First-principles data

Compound	Symmetry	Theory	Volume [Å³ per atom]	lab value
Y2Ni2Al	C2/c	DFT (r2SCAN)	18.7	-
KYTi2O6	C2/c, no. 15	DFT (r2SCAN)	15.2	-
La4AsTe2S	P2/m	r²SCAN+rVV10	30.4	-
Sr3Pd3In	Cmcm, no. 63	DFT (r2SCAN)	26.5	-
C4H5N3S	P-1, no. 2	r²SCAN+rVV10	10.3	volume 10.78 Å³/atom (113 K, diffraction)
CsCoAsCl6	C2	r²SCAN+U+rVV10	30.6	-
Ti5NbIn6	Immm, no. 71	DFT (r2SCAN)	19.2	-
HfRuRh2B	P4/mmm, no. 123	DFT (r2SCAN)	13.7	-
Cu6SnWS8	P-4m2, no. 115	DFT (r2SCAN)	18.7	-
Ca2PtZn4Ga3	P-4m2, no. 115	DFT (r2SCAN)	18.7	-
Ni7Cu3	C2/m, no. 12	DFT (r2SCAN)	10.7	-
CoRhP	P4/nmm, no. 129	DFT (r2SCAN)	11.8	-